Computed values

compound  symmetry  system  functional  remark  result  experiment
BiGaAlAs3  C222_1  -  HSE06  -  enthalpy of formation -0.2 eV/atom  -
β-MoGe2  -  -1.6% uniaxial strain along [001]  PBEsol  -  cell volume per atom 15 A^3/atom  unstrained MoGe2 (Pnma): volume 15.65 Å³/atom (diffraction)
Mg4SeTe3  Cmmm  -  PBEsol  -  computed band-gap energy 0.3 eV  -
MnCo5P  P4/mmm  -  PBEsol+SOC  -  N(E) within ~0.2 eV of EF 1.075 states/eV per atom; maximum site-projected spin moment 1.372 Bohr magnetons; magnitude of the largest atomic orbital magnetic moment 0.021 Bohr magnetons  -
Sc3YO6  R-3  -  SevenNet-l3i5+D3(BJ) (machine-learned potential)  -  enthalpy of formation -3.5 eV/atom  -
Ba3AlO  Pm-3m  -  PET-OMAD-S (machine-learned potential)  -  longitudinal wave speed cL in a polycrystal 3.572 km s⁻¹; polycrystalline shear wave velocity 2.050 km s⁻¹; θD from the mean sound velocity 214.3 K  -
Cu2CdSiO4  C2/m  -  SevenNet-l3i5 (machine-learned potential)  -  enthalpy of formation -1.3 eV/atom  -
Ge4SSeTe2  R3m  at 3 GPa  PET-MAD-S 1.6 (machine-learned potential)  -  cell volume per atom 23 A^3/atom  -
MgAg3B  P6_3/mmc  -  PET-OMAD-S (machine-learned potential)  -  second-order elastic constant C44 49.87 GPa; Voigt-Reuss-Hill Poisson ratio ν_VRH 0.333; longitudinal wave speed cL in a polycrystal 4.531 km s⁻¹; polycrystalline shear wave velocity 2.267 km s⁻¹; θD from the mean sound velocity 305.1 K  -
Al2Sc2Zr  I4/mmm  -  AM05  -  cell volume per atom 20 A^3/atom  -
Ba2SrTeO6  R-3  -  PBEsol  -  enthalpy of formation -2.5 eV/atom  -
Mg2ScPd3  P4/mmm  -  r2SCAN  -  lowest ω_opt(Γ) (< 0 if imaginary) 86.79 cm⁻¹  -
Cs2AgTlCl4F2  I4/mmm  -  HSE06  doubtful: it includes the strain energy of another functional's geometry  mixing enthalpy with respect to Fm-3m Cs2AgTlF6 and Fm-3m Cs2AgTlCl6 22.64 meV per atom  -
Li5AuO2Te  P4/mmm  -  PBEsol  -  lowest ω_opt(Γ) (< 0 if imaginary) 81.31 cm⁻¹  -
HfSnS2Se2  C2/m  -  PBEsol  -  computed band-gap energy 0.0 eV  -
monoclinic As2Se3  P2_1/c  +2.25% biaxial strain in the (010) plane  r2SCAN+D3(BJ)  without LO-TO splitting  maximum zone-center phonon frequency (no LO-TO splitting) 282 cm⁻¹  -
Ca2Co3Au  R-3m  +1% biaxial strain in the (10-10) plane  HSE06  -  net spin moment 0.7 Bohr magnetons per atom  -
LaAu4Pd  F-43m  -  PET-MAD-S 1.6 (machine-learned potential)  -  lowest ω_opt(Γ) (< 0 if imaginary) 18.60 cm⁻¹  -
Pt4I3Br5  P1  -  WC  doubtful: it includes the strain energy of another functional's geometry  enthalpy of formation -0.3 eV/atom  -
PtPdSe4  P2_1/c  -  rVV10  -  cell volume per atom 23 A^3/atom  -
ZrScRu2Co4C2  I4/mmm  -  r2SCAN+rVV10  -  net spin moment 0.3 Bohr magnetons per atom  -
CsSnH  Ama2  -  BEEF-vdW  -  electron band mass 0.19 m_0  -
PtGe2  Pnnm  -1% biaxial strain in the (001) plane  PBEsol  without LO-TO splitting  maximum zone-center phonon frequency (no LO-TO splitting) 258 cm⁻¹  -
CsCl-type MnRh  -  +0.8% biaxial strain in the (110) plane  r2SCAN+rVV10  -  N(E) within ~0.2 eV of EF 0.852 states/eV per atom; ⟨vF⟩ 3.907 10⁵ m/s; spin polarization P close to the Fermi level 68.68 %; maximum site-projected spin moment 3.711 Bohr magnetons; E_strain 1.937 meV per atom; average in-plane stress (tensile positive) 2.718 GPa  unstrained MnRh (tetragonal CuAu (L1_0) type, P4/mmm): ordered moment 2.3 μB (for Mn, 77 K, neutron diffraction)
In5Al2As4Bi3  R3m  -  SevenNet-l3i5 (machine-learned potential)  without LO-TO splitting  maximum zone-center phonon frequency (no LO-TO splitting) 288 cm⁻¹  -
Li2In2S3Se  C2  -  r2SCAN+D3(BJ)-ATM  -  one-third of the trace of the high-frequency dielectric tensor 4.806; n∞ (orientational average) 2.192  -
CaMg2In2N4  Cm  -  r2SCAN  doubtful  one-third of the trace of the high-frequency dielectric tensor 6.781; n∞ (orientational average) 2.604  -
Au6TeO6  R-3  -  MACE-MPA-0 (machine-learned potential)  -  cell volume per atom 16 A^3/atom  -
ScHf3Ti2  P-62m  -  r2SCAN  -  intrinsic resistivity at 300 K 47 micro-ohm cm  -
MnGa4  Im-3m  -1% biaxial strain in the (001) plane  PBEsol+DMFT  -  max. long-lived d moment (PM state) 0.670 Bohr magnetons; highest instantaneous on-site magnetic moment of the d electrons 1.992 Bohr magnetons; quasiparticle mass renormalization 1.696  -
CdEr3N  Pm-3m  -  HISS  -  net spin moment 1.8 Bohr magnetons per atom  -
1T-TaSe2  P-3m1  -  rev-vdW-DF2  without LO-TO splitting  maximum zone-center phonon frequency (no LO-TO splitting) 260 cm⁻¹  -